crystal  space group  system  experiment  theory  average volume per atom [A^3/atom]
FeMnBi2O6  #7  -  -  r2SCAN+U+rVV10  12.4
Li5ON  #156  -  -  r2SCAN  8.6
Re3WC  #187  -  -  r2SCAN  13.1
MoVY2O7  #74  -  -  r2SCAN+U  11.9
Co3BO6  #4  no spin  -  r2SCAN+U  8.2
SnAuSr  #194  -  SnAuSr (Pnma): volume 25.91 Å³/atom (diffraction)  r2SCAN  28.5
Y4Si2BrCl3  #156  -  -  HSEsol  27.4
La4Co3O10  Fmm2  -  -  r2SCAN+U  12.4
MgOsSi  P4/nmm  -  -  r2SCAN  16.8
Mg2SrN2  #164  -  -  r2SCANh  14.2
RbLuSiO4  P21  -  -  HSE06  15.8
BaSi6ON8  #44  -  -  r2SCAN  11.9
In7Ni8Co  #8  -  -  r2SCAN  15.9
Bi2O2Se  #139  -  volume 18.49 Å³/atom (diffraction)  r2SCAN+D4  18.4
TiPbO3  #99  -  volume 12.66 Å³/atom (90 K, diffraction)  vdW-DF-cx  12.5
Si2H6Te  #34  -  -  r2SCAN+D4  16.7
OsAsSe  #198  -  -  PBE  18.3
V2NaF6  #162  -  -  r2SCAN+rVV10  12.5
NpTe2  P4/nmm  -  -  r2SCAN+rVV10  30.0
Ag3SrBa2P3  #187  -  -  HSEsol  24.4
Pd2CoF6  #136  -  -  r2SCAN+U  13.2
Sr2CoSbO6  Cmc21  -  -  r2SCAN  12.7
Li3Ga3SnGe2  P63mc  -  -  r2SCAN  18.3
CeB2C2  #127  -  volume 11.19 Å³/atom (diffraction)  r2SCAN  11.0